We ran r2SCAN+DMFT at 600 K with a fixed double counting, paramagnetic on B2 Co5 Ge1 Li2 [P4/mbm, tetragonal] (double counting: fixed, bands: r2scan, kelvin: 600) and found that its DMFT gap in the paramagnetic phase is 0.0 eV, its m*/m_DFT from DMFT is 1.49, its long-time local moment from DMFT is 0.21 Bohr magnetons and its DMFT instantaneous local magnetic moment is 1.369 Bohr magnetons.
We ran a learned potential, quasi-harmonic to first order, on a structure that the potential relaxed and DFT didn't on Fe1 Mn2 Nb1 O6 [R3, rhombohedral] and found that its αc (300 K, MLIP) is 6.5 ppm/°C.
When B1 Co1 Er1 [Pnma, orthorhombic] is calculated with DFT (r2SCAN), the shear modulus is 53 GPa and the E-modulus is 137 GPa.
We ran DFT (r2SCAN) on Sc2TiN3 [C2/m] and found that its volume is 10.6 Å³ per atom.
We ran DFT (r2SCAN) on La2IrO6 [P212121] and found that its density is 7.11 g cm⁻³, its formation energy with respect to competing phases is 15 meV/atom and its cohesive energy per atom is 6.02 eV per atom.
We ran derived from the RPA on the spins' coupling (on r2SCAN+U's orbitals) on V6O5F19 [Cm] (remark: too small to rank the orders) and found that its RPA energy of the ferromagnetic state relative to the most stable antiparallel order is 1 meV per magnetic atom.
When Au1 Cl1(001) [I41/amd, tetragonal] is calculated with r2SCAN+rVV10, the ionisation energy is 6.07 eV.
When Co1 Fe1 Mn2 P2 [Pmc21, orthorhombic] is calculated with r2SCAN+DMFT at 600 K with a fixed double counting, paramagnetic, the DMFT gap in the paramagnetic phase is 0.0 eV, the maximum DMFT instantaneous local moment √⟨m_z²⟩ is 3.10 Bohr magnetons and the long-time local moment from DMFT is 2.74 Bohr magnetons.
When Ba1 Ge1 N2 [Cmce, orthorhombic] is calculated with AFQMC on cohesion (with the RPA's size correction), the E_coh (AFQMC) is 4.583 eV per atom and the proportion of the cohesion energy arising from correlation effects is 51 %.
When BaPd3O6 [Cmmm] (no spin) is calculated with DFT (r2SCAN), the volume is 12.7 Å³ per atom.
We ran DFT (r2SCAN) on Al1 Cs1 S2 [C2/c, monoclinic] and found that its shear modulus is 9 GPa and its E-modulus is 22 GPa.
We ran DFT (r2SCAN) on Cu1 S1 Se1 Y1 [P3m1, trigonal] and found that its heat of formation is -1.52 eV per atom.
When Ge1 Mg2 N4 Sn1 [Pc, monoclinic] is calculated with DFT (r2SCAN), the magnetic moment per atom is 0.00 μ_B/atom.
When Cu3 Se4 Ti1 [P-43m, cubic] is calculated with DFT (r2SCAN), the volume is 22.3 Å³ per atom.
When WC-type ZrSe [P-6m2, hexagonal] is calculated with r2SCAN+rVV10, the mean discharge potential against lithium with a lower cut-off of 0.05 V is 0.54 V, the Li storage capacity down to 0.05 V is 315 mAh/g and the volume change on Li uptake down to 0.05 V is 92 %.
When Ba1 Hg1 [Pm-3m, cubic] is calculated with optB86b-vdW, the magnetic moment per atom is 0.00 μ_B/atom.
We ran diffusion Monte Carlo on cohesion (with LDA's fixed nodes) on cubic BaF2 [Fm-3m] and found that its atomisation energy per atom calculated with diffusion QMC is 5.41 eV per atom. In the lab, it shows a cohesive energy of 5.31 eV per atom (heats of formation).
When hexagonal Laves phase TaFe2 is calculated with DFT (r2SCAN), the shear modulus is 103 GPa and the E-modulus is 264 GPa. When it is measured, the Young's modulus is 282 GPa (nanoindentation).
We ran r2SCAN+rVV10 on Cu2SiS3 [Cmc21] and found that its heat of formation is -0.55 eV per atom.
We ran r2SCAN+rVV10 on Ho1 S3 Tl3(20-1) [P21/m, monoclinic] and found that its γ_surf is 0.28 J m⁻².
We ran r2SCAN+U on F6 Ga2 Mn1(11-1) [C2/c, monoclinic] and found that its γ_surf is 0.56 J m⁻².
When Ag1 Hg2 In1 Se4(101) [I-42m, tetragonal] is calculated with r2SCAN+rVV10 (remark: perhaps lowered by a distortion), the γ_surf is 0.35 J m⁻².
When Li2Cu2ZrSe4 [C2/m] is calculated with DFT (r2SCAN), the density is 5.20 g cm⁻³, the formation energy with respect to competing phases is 23 meV/atom and the cohesive energy per atom is 4.03 eV per atom.
When Mg2ZnP2 [P3m1] is calculated with a photovoltaic cell's simulation (drift-diffusion, with HSE06's gap and AMSET on r2SCAN's bands), the laser power converter efficiency at a wavelength of 638 nm is 0.00 %.
We ran PBEsol+DMFT at 600 K with a fixed double counting, paramagnetic on Fe3 Ir5 [Cmmm, orthorhombic] and found that its DMFT gap in the paramagnetic phase is 0.0 eV, its maximum DMFT instantaneous local moment √⟨m_z²⟩ is 2.49 Bohr magnetons and its long-time local moment from DMFT is 2.01 Bohr magnetons.
We ran DFT (r2SCAN) on H8 Mg3 Rb2 [C2/m, monoclinic] and found that its shear modulus is 13 GPa and its E-modulus is 33 GPa.
When SbP3O9 [Cc] is calculated with diffusion Monte Carlo on cohesion (with LDA's fixed nodes), the atomisation energy per atom calculated with diffusion QMC is 5.02 eV per atom.
We ran G0W0 with the Bethe-Salpeter equation (from r2SCAN) on Hf3 O8 Sr2 [C2/m, monoclinic] and found that its lowest direct excitonic transition energy from G₀W₀ and the Bethe–Salpeter equation is 6.03 eV and its theoretical Eb of the optical-gap exciton is 0.93 eV.
We ran DFT (r2SCAN) on La1 O9 V3(110) [C2221, orthorhombic] and found that its γ_surf is 0.44 J m⁻².
When Gd2Ti2O7 pyrochlore(331) is calculated with DFT (r2SCAN), the γ_surf is 1.17 J m⁻².
When Cr1 F4 [C2/c, monoclinic] is calculated with r2SCANh, the energy gap at the r²SCANh level is 2.53 eV and the Eg,dir − Eg (r2SCANh) is 0.02 eV.
When Li1 O6 Ru1 Sr3 [R-3c, rhombohedral] is calculated with DFT (r2SCAN), the density is 5.21 g cm⁻³, the formation energy with respect to competing phases is -64 meV/atom and the cohesive energy per atom is 5.22 eV per atom.